First-principles data

LDA run on NaIO2Cl2 (space group No. 63) (remark: doubtful) finished: directional harmonic mean hole mass ⟨1/mh*⟩⁻¹ = 2.522 m₀
GGA-PBE run on Ru3MnO8 (space group No. 12), +3% biaxial strain in the (001) plane, other dimensions held finished: density of electronic states g(E) within roughly 0.4 eV on either side of the Fermi level = 0.632 states/eV per atom, spin polarization near the Fermi level = 5.45 %, highest spin moment of any atom = 2.501 μ_B, average in-plane normal stress (+ tensile, − compressive) = 14.37 GPa
HSE06@PBE run on MgZn2S2Se (space group Imm2) finished: computed Eg = 3.2 eV
GGA-PBEsol run on elemental selenium (space group No. 12) (remark: doubtful: the k-mesh, or the interpolation on it, may be too coarse) finished: density of electronic states g(E) within roughly 0.2 eV on either side of the Fermi level = 0.163 states/eV per atom, avg. Fermi velocity vF = 6.225 10⁵ m/s
PET-MAD-S 1.6 (machine-learned potential) run on YInF6 (space group No. 123) finished: isotropic shear modulus μ (Hill approximation) = 32.49 GPa, polycrystalline Young's modulus (Hill) = 86.65 GPa, ν_VRH = 0.334
GFN1-xTB (tight binding) run on NbWS4 (space group No. 8), +2% biaxial strain in the (100) plane finished: cell volume per atom = 17 Å^3/atom
PBE+U run on Na4FeNi3O8 (space group No. 12) finished: cell volume per atom = 11 Å^3/atom
PBE+U run on Gd2Co3Ga9 (space group Cmcm) finished: cell parameter a = 12.79 Å, unit-cell edge length b = 7.426 Å, lattice parameter c = 9.492 Å
SevenNet-l3i5+D3(BJ) (machine-learned potential) run on MoSSe (space group No. 187), +0.5% uniaxial strain along [0001] finished: cell volume per atom = 19 Å^3/atom
rev-vdW-DF2 run on cubic strontium titanium trioxide (space group No. 221), +0.5% uniaxial strain along [111] (remark: without LO-TO splitting) finished: highest optical phonon frequency at Γ = 509 cm^-1 [experiment: unstrained SrTiO3 (cubic perovskite, Pm-3m): highest zone-centre phonon = 546.1 cm⁻¹ (single crystal, 300 K, FTIR reflectivity)]
SevenNet-0 (machine-learned potential) run on BaCuGaP2 (space group No. 119) finished: C44 = 10.10 GPa, ν_VRH = 0.378, longitudinal sound velocity vl (polycrystalline) = 3.546 km/s, transverse sound velocity vt of the polycrystalline aggregate = 1.573 km/s, elastic Debye temperature θD = 191.6 K
GGA-PBEsol run on SrCaTi2O6 (space group Imm2) finished: directional harmonic mean hole mass ⟨1/mh*⟩⁻¹ = 1.782 m₀
MACE-MPA-0 (machine-learned potential) run on LaAg2 (space group No. 191) finished: ΔHf = -0.3 eV/atom
GGA-PBEsol run on CoCuRh4O8 (space group No. 216) finished: cell volume per atom = 11 Å^3/atom
GGA-PBE run on SnSi4 (space group No. 8), -0.5% biaxial strain in the (010) plane finished: computed smallest direct gap = 0.517 eV
r²SCAN run on MgCdCu2O4 (space group No. 6) finished: mean distance between the copper site and the 4 closest atoms = 1.965 Å
GGA-PBE run on YTaS4 (space group No. 15) finished: ΔHf = -1.4 eV/atom
optB88-vdW run on Mn2FePd (space group P4/mmm) finished: ΔHf = 0.0 eV/atom
GGA-PBE run on Mg5ZnSe6 (space group No. 65) finished: cell volume per atom = 21 Å^3/atom
HSE run on NaCu3O2 (space group R-3m) finished: computed Eg = 2.7 eV
HSE06@PBE run on KLiO (space group P63/mmc) finished: computed smallest direct gap = 4.132 eV
SevenNet-l3i5 (machine-learned potential) run on B2 TiRu (space group No. 221), +0.8% biaxial strain in the (110) plane (remark: without LO-TO splitting) finished: highest optical phonon frequency at Γ = 158 cm^-1
r²SCAN run on NbZrGe2Si8 (space group Amm2) finished: ΔHf = 0.1 eV/atom
PBE+U run on MgCoTi2O6 (space group No. 146), on the lattice of MgMnTi2O6 finished: highest spin moment of any atom = 2.672 μ_B